Computed values

1. Ti₂CO₂ (I-4m2, no. 119): GLLB-SC calculated band gap E_g 1.94 eV
2. tetragonal GeO₂: DFT (LDA) calculated band gap E_g 1.98 eV; vs observed: band gap = 4.68 eV (rutile, 10 K, optical absorption)